DFT results

r2SCAN meta-GGA run on C15 TaV2 (Fd-3m), In substituting for V, 1 in 16 finished: a-axis length = 7.154 Å, mean distance between the dopant and its 6 nearest neighbours = 2.640 Å, ΔV/V (per-atom volumes) = 2.186 %
r2SCAN meta-GGA run on rhombohedral LaNiO3, Hf_La, 1 out of 8 finished: a-axis length = 5.450 Å, cell parameter along the c axis = 13.14 Å, ΔV/V (per-atom volumes) = 0.016 %
DFT (PBEsol) run on Cs2Hg3Se4 (C2/m) finished: a-axis length = 13.74 Å, b = 14.48 Å, cell parameter along the c axis = 6.523 Å
r2SCAN meta-GGA run on Fe4Co5 (I4/mmm, No. 139), Mn_Fe, 1 out of 12 finished: a-axis length = 8.519 Å, cell parameter along the c axis = 2.834 Å, mean distance between the dopant and its 8 nearest neighbours = 2.485 Å, ΔV/V (per-atom volumes) = 0.470 %
r2SCAN meta-GGA run on Ca4CuGa (I422) finished: a-axis length = 7.367 Å, cell parameter along the c axis = 6.590 Å
r2SCAN meta-GGA run on LaAu4ZnAl2 (R-3m, No. 166) finished: a-axis length = 4.405 Å, cell parameter along the c axis = 27.53 Å
r2SCAN meta-GGA run on Fe3Al2Si3 (P-1, No. 2), Se_Si (11-fold site), 1 out of 12 finished: a-axis length = 4.587 Å, b = 6.332 Å, cell parameter along the c axis = 7.467 Å, mean distance between the dopant and its 11 nearest neighbours = 2.565 Å, ΔV/V (per-atom volumes) = 1.932 %
r2SCAN meta-GGA run on Ti3Nb2Ru5 (P2/m, No. 10) finished: a-axis length = 6.928 Å, b = 3.096 Å, cell parameter along the c axis = 6.967 Å, volumetric mass density = 9.277 g cm⁻³, avg. NN distance r_NN = 2.667 Å, lattice parameter β (conventional cell) = 90.39 °
r2SCAN meta-GGA run on La2AuCu4Si3 (C222, No. 21) finished: a-axis length = 5.954 Å, b = 5.981 Å, cell parameter along the c axis = 9.922 Å
r2SCAN meta-GGA run on NiCu2Al3 (P4/mmm, No. 123), Co_Cu, 1 out of 8 finished: a-axis length = 2.894 Å, cell parameter along the c axis = 8.843 Å, mean distance between the dopant and its 8 nearest neighbours = 2.495 Å, ΔV/V (per-atom volumes) = -1.051 %
r2SCAN meta-GGA run on inverse Heusler Fe2CoGe, Ru_Fe (next to 4 Co and 4 Fe), 1 out of 16 finished: a-axis length = 5.714 Å, mean distance between the dopant and its 8 nearest neighbours = 2.510 Å, ΔV/V (per-atom volumes) = 1.339 %
r2SCAN meta-GGA run on Cd2OSe (Pnma, No. 62), Te_Se, with 12.5% tellurium finished: a-axis length = 6.147 Å, b = 3.828 Å, cell parameter along the c axis = 14.04 Å, mean distance between the dopant and its 5 nearest neighbours = 2.899 Å, ΔV/V (per-atom volumes) = 1.630 %
r2SCAN meta-GGA run on YPtAu2 (I4/mmm, No. 139) finished: a-axis length = 4.118 Å, cell parameter along the c axis = 8.865 Å, volumetric mass density = 14.97 g cm⁻³, avg. NN distance r_NN = 2.912 Å, minimum interatomic distance = 2.912 Å
r2SCAN meta-GGA run on Nb6Mo5Rh (Immm, No. 71) finished: a-axis length = 4.537 Å, b = 6.412 Å, cell parameter along the c axis = 13.64 Å, volumetric mass density = 9.539 g cm⁻³, avg. NN distance r_NN = 2.771 Å, minimum interatomic distance = 2.765 Å
HSE06 hybrid DFT run on Fr4TeO5 (I4), V substituting for Te, 1 in 4 finished: a-axis length = 8.992 Å, cell parameter along the c axis = 6.391 Å, mean distance between the dopant and its 5 nearest neighbours = 1.799 Å, ΔV/V (per-atom volumes) = -0.356 %
r2SCAN meta-GGA run on Sc2In2GaN5 (Immm), Ti substituting for Sc, 1 in 6 finished: a-axis length = 3.165 Å, b = 4.546 Å, cell parameter along the c axis = 15.91 Å, mean distance between the dopant and its 6 nearest neighbours = 2.193 Å, ΔV/V (per-atom volumes) = -0.749 %
r2SCAN meta-GGA run on Cd3Hg2Se5 (Cm, No. 8), Sb_Se (site 3 of 5), 1 out of 15 finished: a-axis length = 14.51 Å, b = 4.354 Å, cell parameter along the c axis = 10.70 Å, mean distance between the dopant and its 4 nearest neighbours = 2.741 Å, ΔV/V (per-atom volumes) = 1.141 %
r²SCAN+D3(BJ) run on ZrS2Br2 (P-1, No. 2) finished: a-axis length = 6.748 Å, b = 6.911 Å, cell parameter along the c axis = 7.228 Å, volumetric mass density = 3.969 g cm⁻³, avg. NN distance r_NN = 2.428 Å, average layer spacing d_avg = 6.473 Å
r2SCAN meta-GGA run on CsCdZn3As3 (Pmm2, No. 25) finished: a-axis length = 4.234 Å, b = 4.310 Å, cell parameter along the c axis = 10.78 Å
HSE06 hybrid DFT run on SrCoTeO5 (C2/c, No. 15) finished: a-axis length = 6.880 Å, b = 9.440 Å, cell parameter along the c axis = 7.448 Å, volumetric mass density = 5.347 g cm⁻³, avg. NN distance r_NN = 1.993 Å, lattice parameter β (conventional cell) = 114.6 °
r2SCAN meta-GGA run on Y6Te3Se2 (C2/m, No. 12) finished: a-axis length = 7.182 Å, b = 4.147 Å, cell parameter along the c axis = 20.97 Å
r²SCAN+D3(BJ) run on TaSn3S2Se6 (P2/m, No. 10) finished: a-axis length = 6.122 Å, b = 3.691 Å, cell parameter along the c axis = 13.28 Å, volumetric mass density = 5.950 g cm⁻³, avg. NN distance r_NN = 2.599 Å, lattice parameter β (conventional cell) = 90.04 °
r2SCAN meta-GGA run on hcp titanium, Fe_Ti, 1 out of 36 finished: a-axis length = 2.924 Å, cell parameter along the c axis = 4.636 Å, mean distance between the dopant and its 12 nearest neighbours = 2.861 Å, ΔV/V (per-atom volumes) = -0.838 %
r2SCAN meta-GGA run on B1 yttrium mononitride, O_N, 1 out of 16 finished: a-axis length = 4.888 Å, mean distance between the dopant and its 6 nearest neighbours = 2.480 Å, ΔV/V (per-atom volumes) = -0.523 %
r2SCAN meta-GGA run on Ba2AuCu3As4 (C222, No. 21), Zn_As (site 1 of 3), 1 out of 12 finished: a-axis length = 6.349 Å, b = 6.332 Å, cell parameter along the c axis = 10.29 Å, mean distance between the dopant and its 4 nearest neighbours = 2.597 Å, ΔV/V (per-atom volumes) = -0.121 %
DFT (PBEsol) run on GdPt2Si2 (P4/nmm) finished: a-axis length = 4.171 Å, cell parameter along the c axis = 9.792 Å, volumetric mass density = 11.77 g cm⁻³, avg. NN distance r_NN = 2.562 Å, minimum interatomic distance = 2.378 Å [experimental value: a = 4.183, c = 9.813 Å (diffraction)]
r2SCAN meta-GGA run on hexagonal palladium silicide, Re_Si (site 2 of 2), with 11.1% rhenium finished: a-axis length = 6.654 Å, cell parameter along the c axis = 3.354 Å, mean distance between the dopant and its 9 nearest neighbours = 2.657 Å, ΔV/V (per-atom volumes) = 1.300 %
r2SCAN meta-GGA run on Ti2Ta2NbRu5 (P4/mmm, No. 123), Pd_Ru (13-fold site), 1 out of 20 finished: a-axis length = 3.065 Å, cell parameter along the c axis = 16.32 Å, ΔV/V (per-atom volumes) = 0.153 %
r2SCAN meta-GGA run on BaIr2Sn2 (Cmme, No. 67), Al_Sn (4-fold site), 1 out of 12 finished: a-axis length = 6.450 Å, b = 6.443 Å, cell parameter along the c axis = 11.07 Å, mean distance between the dopant and its 4 nearest neighbours = 2.589 Å, ΔV/V (per-atom volumes) = -1.105 %
r2SCAN meta-GGA run on Sc6ZnTe2 (P-62m, No. 189), Hf_Sc (12-fold site), 1 out of 18 finished: a-axis length = 7.745 Å, cell parameter along the c axis = 3.848 Å, mean distance between the dopant and its 12 nearest neighbours = 3.138 Å, ΔV/V (per-atom volumes) = -0.278 %
r²SCAN+D3(BJ) run on ZnP2O4H4 (Pmma), F substituting for O (2-fold site), 1 in 16 finished: a-axis length = 6.346 Å, b = 5.319 Å, cell parameter along the c axis = 7.293 Å, average distance from the impurity site to its closest neighbour = 1.655 Å, ΔV/V (per-atom volumes) = -0.456 %
r2SCAN meta-GGA run on WZnAl2 (I-4m2), Zr substituting for W, 1 in 9 finished: a-axis length = 3.720 Å, cell parameter along the c axis = 8.531 Å, mean distance between the dopant and its 12 nearest neighbours = 2.804 Å, ΔV/V (per-atom volumes) = 1.814 %